When Ti2CrSn4 intermetallic (Ama2) is calculated with r2SCAN, the formation energy is -0.10 eV/atom.
When Hf2Nb2Mn6GaAl(10-14) surface (R3m) is calculated with r2SCAN, the surface energy is 2.26 J/m2.
When indium molybdenum nitride (InMo3N5) (P4/mmm) is calculated with r2SCAN, the volume is 12.9 Å³/atom.
We ran r2SCAN+U on triplite lithium iron fluorosulfate and found that its largest atomic moment is 3.38 μB, its magnetisation is 0.00 T and its lead of parallel spins over the best other order is -4 meV per magnetic atom.
We ran r2SCAN on manganese beryllium boride (Mn5BeB2) (I4/mcm) and found that its magnetic moment is 1.15 μB/atom.
When LiCoBr2F (C2/m) is calculated with r2SCAN+U, the largest atomic moment is 2.56 μB, the magnetisation is 0.00 T and the lead of parallel spins over the best other order is -1 meV per magnetic atom.
We ran HSE06 on Cs2Mn6GeS5 (Fmm2) and found that its formation energy is -0.96 eV/atom.
We ran r2SCAN on CoNi intermetallic (Fd-3m) and found that its magnetic moment is 1.26 μB/atom. Measurements on CoNi (alloy, Fm-3m) find a saturation moment per atom of 1.235 μB (magnetic induction).
When hexagonal yttrium manganite (P6_3cm) is calculated with r2SCAN+U, the shear modulus is 77 GPa and the Young's modulus is 200 GPa.
When orthorhombic beryllium silicon nitride(320) surface (Pna2_1) is calculated with r2SCAN (remark: may be polar), the surface energy is 2.80 J/m2.
We ran r2SCAN+U on V3(PO4)2 (vanadium(II) phosphate) (C2/m) and found that its shear modulus is 86 GPa and its Young's modulus is 217 GPa.
We ran r2SCAN+rVV10 on the (0001) surface plane of ZrF2 (zirconium difluoride) (P6_3/mmc) and found that its ionization potential is 4.48 eV.
When ordered Cd0.5Zn0.5S (Pmc2_1) is calculated with HSE06, with r2SCAN's spin-orbit correction, the calculated band gap in the cell is 2.59 eV.
When rubidium iron titanium fluoride (RbFe5Ti5F36) (P2/m) is calculated with r2SCAN+U, the volume is 20.0 Å³/atom.
When Ni3GeS5 (P-3m1) is calculated with r2SCAN+rVV10, the energy above competing phases is 22 meV/atom.
When Cu2AsF (P21) is calculated with r2SCAN+rVV10, the volume is 14.9 Å³/atom.